DFT-PBEsol run on NiCdC2O6 [R-3, rhombohedral], Pt replacing Ni, 1 in 7 finished: calculated widest band gap in the vicinity of the Fermi level = 0.795 eV, calculated HOMO-LUMO gap = 0.795 eV
DFT-HSE06 run on RbNa2Au3Bi2 [R-3m], Cs substituting for Rb, 1 in 4 finished: calculated widest band gap in the vicinity of the Fermi level = 0.468 eV, calculated HOMO-LUMO gap = 0.468 eV
HLE17 run on BiPb2ScO6 [P21/c, monoclinic] (remark: doubtful: the result may have an error that comes from the set-up or the analysis) finished: calculated widest band gap in the vicinity of the Fermi level = 1.528 eV
HSE06+D3(BJ) run on 2H-tin disulfide [P-3m1, trigonal], Ge replacing Sn, 1 in 9 finished: calculated widest band gap in the vicinity of the Fermi level = 2.248 eV, calculated HOMO-LUMO gap = 2.248 eV; vs expt.: undoped SnS2 (P-3m1): band gap 2.34 eV (indirect absorption edge at 5-300 K)
M05-2X run on ordered In0.125Ga0.25Al0.625As [Cm, monoclinic], neutral In antisite on the Ga site (site 2 of 2), 32-atom cell finished: calculated widest band gap in the vicinity of the Fermi level = 3.844 eV, calculated HOMO-LUMO gap = 3.844 eV
DFT-HSE06 run on tin(II) bromide (SnBr2) [P63/m, hexagonal], neutral Br interstitial, 36-atom cell finished: calculated widest band gap in the vicinity of the Fermi level = 2.510 eV, calculated HOMO-LUMO gap = 0.000 eV, total magnetization of the cell = 1 μ_B, largest on-site spin moment = 0.280 μ_B; vs expt.: undoped SnBr2 (Pnma): band gap 3.4 eV (powder, 300 K, diffuse reflectance)
DFT-HSE06 run on Cs2NaLi3As2 [Pm], K substituting for Na, 1 in 4 finished: calculated widest band gap in the vicinity of the Fermi level = 1.109 eV, calculated HOMO-LUMO gap = 1.109 eV
DFT-r2SCAN run on cryolite-type sodium hexafluoroscandate, Cd replacing Sc, 1 in 4 finished: calculated widest band gap in the vicinity of the Fermi level = 6.499 eV, calculated HOMO-LUMO gap = 0.000 eV
HSE06+SOC run on Cs2RbOCl [Cmcm], F substituting for O, 1 in 6 finished: calculated widest band gap in the vicinity of the Fermi level = 1.778 eV, largest on-site spin moment = 0.009 μ_B
DFT-HSE06 run on SnCu2SSe2 [Cm, monoclinic], N replacing S, 1 in 6 finished: calculated widest band gap in the vicinity of the Fermi level = 0.319 eV, calculated HOMO-LUMO gap = 0.000 eV
DFT-PBEsol run on Rb2CaZnF6 [Fm-3m], O substituting for F, 1 in 24 finished: calculated widest band gap in the vicinity of the Fermi level = 4.753 eV, calculated HOMO-LUMO gap = 0.000 eV
DFT-HSE06 run on AlSc6N7 [R-3m, rhombohedral], C replacing N (site 1 of 4), 4.76% C finished: calculated widest band gap in the vicinity of the Fermi level = 0.783 eV, calculated HOMO-LUMO gap = 0.000 eV
DFT-HSE06 run on silica (SiO2) [P6322, hexagonal], Pb replacing Si, 1 in 12 finished: calculated widest band gap in the vicinity of the Fermi level = 4.309 eV, calculated HOMO-LUMO gap = 4.309 eV; vs expt.: undoped SiO2 (phase not stated): band gap 9.0 eV (300 K)
DD-RSH-CAM run on Mo2WS3Se3 [P3m1, trigonal], neutral Se monovacancy (site 2 of 3), 36-atom cell finished: calculated widest band gap in the vicinity of the Fermi level = 0.775 eV, calculated HOMO-LUMO gap = 0.775 eV
DFT-HSE06 run on PtNiO3 [R-3, rhombohedral] (remark: not the ground state) finished: calculated widest band gap in the vicinity of the Fermi level = 3.380 eV, calculated HOMO-LUMO gap = 3.380 eV, largest on-site spin moment = 1.726 μ_B
OFR2 run on magnesium boron nitride (Mg3BN3) [P4/mmm, tetragonal], Sc replacing Mg (4-fold site), 1 in 24 finished: calculated widest band gap in the vicinity of the Fermi level = 0.389 eV, calculated HOMO-LUMO gap = 0.000 eV
DFT-HSE06 run on Ga4GeSb2Se [I-42m], S substituting for Sb, 1 in 10 (remark: doubtful: the k-mesh, or the interpolation on it, may be too coarse) finished: calculated widest band gap in the vicinity of the Fermi level = 0.605 eV
DFT-PBEsol run on dolomite-type MnB2SnO6 finished: calculated widest band gap in the vicinity of the Fermi level = 1.219 eV, calculated HOMO-LUMO gap = 1.219 eV
DFT-r2SCAN run on SnGe6Se3Te4 [Cm], neutral H interstitial, 56-atom cell finished: calculated widest band gap in the vicinity of the Fermi level = 0.579 eV, calculated HOMO-LUMO gap = 0.000 eV
DFT-HSE06 run on YScN2 [C2], neutral Y-on-Sc antisite (site 1 of 3), 36-atom cell finished: calculated widest band gap in the vicinity of the Fermi level = 0.987 eV, calculated HOMO-LUMO gap = 0.987 eV
HISS run on CrScMgS4 [Imma, orthorhombic], Zr replacing Sc, 1 in 4 (remark: doubtful: the moment doesn't fit the electron count, so bands are partly filled on this k-mesh) finished: calculated widest band gap in the vicinity of the Fermi level = 2.525 eV, calculated HOMO-LUMO gap = 0.000 eV, total magnetization of the cell = 12.5 μ_B, largest on-site spin moment = 3.167 μ_B
r²SCAN+rVV10 run on Sb2Se2Te [R3m, rhombohedral] finished: calculated widest band gap in the vicinity of the Fermi level = 0.541 eV, calculated HOMO-LUMO gap = 0.541 eV
DD-RSH-CAM run on V2O5 [Cc] finished: calculated widest band gap in the vicinity of the Fermi level = 4.562 eV, calculated HOMO-LUMO gap = 4.562 eV; vs expt.: V2O5 (Pmmn): band gap 2.24 eV (single crystal)
r²SCAN+rVV10 run on ordered In0.875Ga0.125Se0.75S0.25 [P1, triclinic] finished: calculated widest band gap in the vicinity of the Fermi level = 0.902 eV, calculated HOMO-LUMO gap = 0.902 eV